Simulation summary

BaIn2Ir4Sn4 (space group I-42m, no. 121), Pb at the Sn position (PbSn), 1/12 substitution / PET-OMat-S (machine-learned potential) / substitution energy: 0.76 eV
Mg2WMoO6 (space group R3, no. 146), Zn at the Mg position (ZnMg) (site 1 of 2), 1/8 substitution / optB88-vdW+U / density of states within about 0.4 eV of the Fermi energy: 0.335 states/eV per atom / spin polarization ratio near the Fermi energy: -77.29 % / net spin magnetisation per cell: 7.973 Bohr magnetons / max. atomic spin moment ms: 2.502 Bohr magnetons
Sc5Ge3 (space group Fmmm, no. 69) / PBEsol / density of states within about 0.4 eV of the Fermi energy: 1.078 states/eV per atom
MnP-type NiSi (space group Pnma) / PBEsol / Debye temperature ΘD from the average sound velocity: 546.6 K [expt.: Debye temperature 497 K (single crystal, calorimetric, T^3 term of the low-temperature specific heat)]
ordered Rb0.5K0.5N2 (space group C2/m, no. 12) / LDA / density of states within about 0.2 eV of the Fermi energy: 0.549 states/eV per atom
Cd2Zn3SSe4 (space group C2, no. 5), Mg at the Zn position (MgZn) (next to 1 S and 3 Se), 1/9 substitution / PBEsol / substitution energy: -1.09 eV
Mg3La3IrPd2 (space group P-62m), (10-10) surface, 19.4 Å film / vdW-DF-C09 / WF: 2.25 eV
MgAg8Sn2 (space group C2/m, no. 12), (100) surface plane, thickness t = 14.6 Å / r2SCAN / density of states within about 0.2 eV of the Fermi energy: 0.283 states/eV per atom